DFT results

## MgCdZn2Te4 (I-4)
DFT-r2SCAN results
G-modulus: 18 GPa
E: 48 GPa

## Y2Ge (Pnma)
r2SCAN+rVV10 results
G-modulus: 41 GPa
E: 102 GPa

## MgPt3Ga3 (Ia-3d)
DFT-r2SCAN results
G-modulus: 60 GPa
E: 159 GPa

## Ba2Cd6Ge3 (P-62m)
DFT-r2SCAN results
G-modulus: 31 GPa
E: 77 GPa

## Hf2CS MAX phase
DFT-r2SCAN results
G-modulus: 130 GPa
E: 316 GPa

## Sc4GeSe2 (Cmcm)
DFT-r2SCAN results
G-modulus: 40 GPa
E: 103 GPa

## In4BiSb3 (P-43m)
r2SCAN+rVV10 results
G-modulus: 21 GPa
E: 54 GPa

## CaVO2 (I41/amd)
DFT-r2SCAN results
G-modulus: 90 GPa
E: 225 GPa

## Cu2ZnGeTeS3 (P1)
DFT-r2SCAN results
G-modulus: 34 GPa
E: 88 GPa

## CaGa4O7 (C2/c)
DFT-r2SCAN results
G-modulus: 37 GPa
E: 99 GPa

## Tm2CdGe2 (P4/mbm)
DFT-r2SCAN results
G-modulus: 55 GPa
E: 136 GPa

## NaAgGa6 (P4/mmm)
DFT-r2SCAN results
G-modulus: 12 GPa
E: 33 GPa

## LiSi2N3 (Cmc21)
r2SCAN+rVV10 results
G-modulus: 132 GPa
E: 314 GPa

## Y2Ir2Zn (Immm)
DFT-r2SCAN results
G-modulus: 44 GPa
E: 117 GPa

## Co7ZnN2 (Fm-3m)
DFT-r2SCAN results
G-modulus: 111 GPa
E: 285 GPa

## ZrNb2C2 (Immm)
DFT-r2SCAN results
G-modulus: 135 GPa
E: 332 GPa

## Bi10Te3 (R-3m)
r2SCAN+D4 results
G-modulus: 17 GPa
E: 43 GPa

## SbAsTe3 (C2/m)
r2SCAN+rVV10 results
G-modulus: 17 GPa
E: 42 GPa

## Sb4Se3 (R-3m)
r2SCAN+rVV10 results
G-modulus: 21 GPa
E: 54 GPa

## K2HfO3 (P63/mcm)
DFT-r2SCAN results
G-modulus: 43 GPa
E: 112 GPa

## MgZr4C3 (R-3m)
DFT-r2SCAN results
G-modulus: 84 GPa
E: 205 GPa

## Tm2CdIn5 (Pbam)
DFT-r2SCAN results
G-modulus: 37 GPa
E: 94 GPa

## Fe2AlB2 MAB phase
DFT-r2SCAN results
G-modulus: 157 GPa
E: 383 GPa
measured: shear modulus 107.7 GPa (298 K, mechanical resonance), Young's modulus 264.5 GPa (298 K, mechanical resonance)

## Cu2ZnSiTe2Se2 (C2)
DFT-r2SCAN results
G-modulus: 29 GPa
E: 76 GPa